DFT results

## monoclinic Ge4S7O in Cm
BEEF-vdW results
hole effective mass (harmonic mean over directions): 0.575 m_0

## DyCoSi3 in I4mm
r²SCAN results
magnetization M: 1.0 Bohr magnetons per atom

## trigonal MgCa2F6 in P-31m
N12-SX results
calculated energy gap: 9.3 eV

## tetragonal V2Co3Al in P4/mmm
HSE results
volume: 12 Å³/atom

## orthorhombic Ge7C in Amm2
r²SCAN+D3(BJ) results
N(E) within ~0.2 eV of EF: 0.095 states/eV per atom

## tetragonal Zr5Zn in P4/mmm
PET-MAD-S 1.6 (machine-learned potential) results
GH: 24.41 GPa
VRH-averaged elastic modulus E: 66.49 GPa
stiffness matrix element C11: 119.5 GPa
stiffness matrix element C12: 47.37 GPa
stiffness matrix element C13: 75.88 GPa
stiffness matrix element C33: 86.27 GPa

## tetragonal CaHfV2O8 in I-4m2
GGA-PBEsol results
bulk modulus B: 148 GPa

## W3S8O in Cmmm
r²SCAN results
N(E) within ~0.4 eV of EF: 0.474 states/eV per atom

## tetragonal FeGe2 (iron digermanide) in I4/mcm, +2.4% (110) biaxial strain, out-of-plane dimension fixed
r²SCAN results
N(E) within ~0.2 eV of EF: 0.371 states/eV per atom
spin polarization ratio near the Fermi energy: 3.91 %
highest spin magnetic moment among all atomic sites: 2.222 μB
strain energy per atom: 12.01 meV atom⁻¹
average in-plane normal stress (+ tensile, − compressive): 5.527 GPa
measured: unstrained FeGe2 (tetragonal Al2Cu type, I4/mcm): ordered moment 1.2 μB (for Fe)

## cubic GeSi5N8 in F-43m, +1.6% strain along [111], no Poisson relaxation
r²SCAN results
strain energy per atom: 5.018 meV atom⁻¹
uniaxial tensile stress (negative in compression): 11.68 GPa

## orthorhombic B3As2Sb in Imm2, under biaxial strain of +2.4% in the (010) plane
GGA-PBEsol results
lowest optical-branch frequency at the BZ center (negative for an imaginary mode): 138.0 1/cm

## rhombohedral YScIn2N4 in R3m, under uniaxial strain of -2% in the [0001] direction
vdW-DF-cx results
calculated minimum direct energy gap: 1.512 eV

## orthorhombic CdZn3S3Se in Pmm2
GGA-PBEsol results
bulk modulus B: 70 GPa

## tetragonal AgGaGeSe4 in I-4, under uniaxial strain of +1.2% in the [100] direction
r²SCAN results
εs: 10

## MgRhPdZn in F-43m
r²SCAN results
lattice parameter along the a axis: 6.101 Å
volumetric mass density: 8.747 g/cm^3
average nearest-neighbor distance: 2.642 Å

## rhombohedral V4Si3Ge in R3
GGA-PBEsol results
volume: 13 Å³/atom

## tetragonal BeZnO2 in I-42d, under biaxial strain of +1.5% in the (100) plane
HSE results
calculated minimum direct energy gap: 4.544 eV

## cubic AgSnBi in F-43m
OFR2 results
N(E) within ~0.2 eV of EF: 0.344 states/eV per atom
mean carrier speed at the Fermi energy: 5.931 10⁵ m/s

## trigonal Ta3Nb3CN2 in P3m1
PET-OMAD-S (machine-learned potential) results
volume: 13 Å³/atom

## tetragonal SrZn2SnSi in I4mm, in the SrZn2GaSi lattice
HSE12s results
calculated energy gap: 0.0 eV

## tetragonal Rb2HCl in P4/mmm
G0W0+BSE results
binding energy of the lowest Q = 0 exciton: 1.193 eV
spectral position of the lowest-energy bright exciton: 4.855 eV
index of refraction n at a wavelength of 589 nm accounting for electron-hole attraction: 1.662

## orthorhombic InGaO3 in Cmc2_1
RS-DDH results
calculated energy gap: 4.1 eV
measured: InGaO3 (β-Ga2O3 type, C2/m): band gap 3.3 eV (approximate)

## tetragonal TiVCo2Bi2 in P-4m2
GGA-PBEsol results
remark: without LO-TO splitting
highest optical phonon frequency at Γ: 252 1/cm

## orthorhombic InSbTe3 in Cmc2_1
r²SCAN+D3(BJ) results
remark: without LO-TO splitting
highest optical phonon frequency at Γ: 182 1/cm